[HSE] BeZnS2 [Pmc21], (010) surface, 6.3 Å film: electron affinity = 2.41 eV
[r2SCAN+rVV10] InSiTe3 [P-31m], Mo-on-In substitution (MoIn), 1 in 6: lattice constant a = 7.062 Å, lattice constant c = 7.229 Å, mean distance from the doped site to its 6 nearest neighbours = 2.856 Å, change in volume per atom = -0.964 %
[r²SCAN] MgPbS2 [R-3m], Ga-on-Pb substitution (GaPb), 1 in 16: theoretical widest gap near the Fermi level = 0.950 eV, theoretical gap between filled and empty levels = 0.000 eV
[r²SCAN] MgIrZn [Imma], Au-on-Ir substitution (AuIr), 25% Au: density of states within about 0.4 eV of the Fermi level = 0.401 states/eV per atom
[HSE12s] MnGaGe [I4/mmm]: theoretical band gap = 0.00 eV
[GGA-PBEsol] NbSe4 [C2/c], Bi substituting for Nb, 1 in 6: density of states within about 0.4 eV of the Fermi level = 0.281 states/eV per atom
[HISS+SOC] BaCaZn, (100) thin film, about 14 Å thick (on the ordered crystal's own axes), with Mg for the outermost Ca: theoretical band gap = 0.00 eV
[r²SCAN] Ga3AlP2Sb2 [Cmm2], B substituting for Ga (site 2 of 2), 1 in 12: theoretical widest gap near the Fermi level = 0.583 eV, theoretical gap between filled and empty levels = 0.583 eV
[r2SCAN+D3(BJ)+SOC] Ir2PdGa3 [P4/mmm], (110) slab, 6.2 Å film: work function = 4.84 eV
[LDA] GaAl4As2Sb3 [I-4m2]: electron effective mass = 0.18 m_e
[rSCAN] Ga5P3As2 [Imm2], (010) slab, 9.8 Å film: theoretical band gap = 1.29 eV [measured: bulk GaAs0.4P0.6 (alloy, F-43m): band gap = 2.1 eV (300 K)]
[BEEF-vdW] TaRuRhGe [I-4m2], (100) surface, 6.0 Å film: work function = 4.70 eV